According to PBE+D3(BJ), Ti substituting for Zr in ZrBr3 [P63/mcm] (25% Ti) has a density of states within about 0.4 eV of the Fermi level of 0.324 states/eV per atom and a spin polarisation near the Fermi level of 42.91 %. As measured, Mo (bcc, Im-3m) has a mean surface energy of 2.2 J/m². According to LDA (VWN), a (111) slab of body-centered cubic Mo (5.5 Å thick) (remark: doubtful: it includes the strain energy of another functional's geometry) has a surface energy of 3.46 J/m2. As measured, CaIrO3 (Cmcm) has a volume of 11.34 Å³/atom (diffraction). At the SevenNet-l3i5 (machine-learned potential) level, CaIrO3 [Cmcm] shows a volume of 11.7 Å³/atom. At the RPBE level, Si3C [R3m] (remark: doubtful: it includes the strain energy of another functional's geometry) shows an energy of formation of 0.30 eV/atom. At the PET-OMat-S+D3(BJ) (machine-learned potential) level, ordered In1.5Al0.5S3 [R3] shows an elastic constant C44 of 22.70 GPa, a highest zone-centre vibration of the computed cell of 355.9 cm⁻¹, a Poisson's ratio (Hill average) of 0.344, a longitudinal speed of sound in a polycrystal of 5.149 km/s, a transverse speed of sound in a polycrystal of 2.513 km/s and an elastic Debye temperature of 305.9 K. At the r²SCAN level, an oxygen substitutional on nitrogen (O_N) (next to 1 In, 2 Sc and 3 Y) in ordered YSc0.5In0.5N2 [I-4m2] (1 out of 16) (remark: doubtful: it includes the strain energy of another functional's geometry) shows a substitution energy of -2.65 eV. According to PET-OMat-S (machine-learned potential), GaAl3B2As4P2 [Cm] has a bulk modulus of 86 GPa. According to GGA-PBE, ordered HfTa0.5Nb0.5C2 [C2/m] has a shortest distance between two atoms of 2.248 Å. According to r²SCAN, La4Bi3 [I-43d] (remark: doubtful) has a density of states within about 0.4 eV of the Fermi level of 0.981 states/eV per atom. According to vdW-DF-cx, a 2D sheet of 2H-MoTe2 [P6_3/mmc] (2 layers thick) has a cleavage energy of 0.40 J/m2. According to HSEsol, a (010) slab of Ti2CrN3 [Immm] (8.3 Å thick) has a computed band gap of 0.00 eV. At the PET-OMat-S (machine-learned potential) level, a neutral Pt-on-Al antisite (13-fold site) in PtNi3Al4 [P4/mmm] (32-atom cell, from the pure elements) shows a defect formation energy of 0.71 eV. According to GGA-PBEsol, SnSiO4 [I41md] has an elastic constant C33 of 569.9 GPa, a highest zone-centre vibration of the computed cell of 855.0 cm⁻¹, a Poisson's ratio (Hill average) of 0.308, a longitudinal speed of sound in a polycrystal of 7.676 km/s, a transverse speed of sound in a polycrystal of 4.040 km/s and an elastic Debye temperature of 623.5 K. According to GGA-PBE, a (11-20) slab of InAl2AsSb2 [P3m1] (6.6 Å thick) has an electron affinity of 4.68 eV. According to GGA-PBE, a (10-11) slab of CoAl4 [R-3m] (9.8 Å thick) has a density of states within about 0.2 eV of the Fermi level of 0.608 states/eV per atom, a spin polarisation near the Fermi level of -5.22 % and a largest spin moment on one atom of 0.749 μB. According to GGA-PBE, a (110) slab of MnCoPd2 [Pmmm] (4.4 Å thick) has a surface energy of 1.46 J/m2. At the GGA-PBE level, a (100) slab of Ni2CuSn [Ama2] (8.6 Å thick) shows a work function of 4.64 eV. According to r²SCAN, a (110) slab of tetragonal CaC2 (16.2 Å thick) has an electron affinity of 3.41 eV. At the PET-MAD-S 1.6 (machine-learned potential) level, LaPtGa [P-62m] shows a bulk modulus of 83 GPa. At the LDA level, a 2D sheet of ordered W0.5Mo0.5S2 [Pm] (2 layers thick) (remark: doubtful) shows an ionization energy of 5.37 eV. In experiments on SiO2 (P41212), the formation enthalpy is -907.6 kJ/mol (α-cristobalite, 298.15 K). According to LDA, alpha-cristobalite SiO2 has an energy of formation of -3.14 eV/atom. At the GGA-PBE level, a neutral cadmium monovacancy (V_Cd) in cubic perovskite CsCdF3 [Pm-3m] (35-atom simulation cell) shows a mean outward shift of the defect site's first shell of neighbours of 0.283 Å and a largest shift of a host atom of 0.286 Å. According to GGA-PBEsol, a neutral N vacancy (4-fold site) in YMo4N5 [P4/mmm] (30-atom cell) has a density of states within about 0.4 eV of the Fermi level of 0.632 states/eV per atom. At the r²SCAN level, a neutral platinum monovacancy (V_Pt) in PtPd2 [P-3m1] (24-atom simulation cell) shows a mean outward shift of the defect site's first shell of neighbours of -0.039 Å and a largest shift of a host atom of 0.087 Å.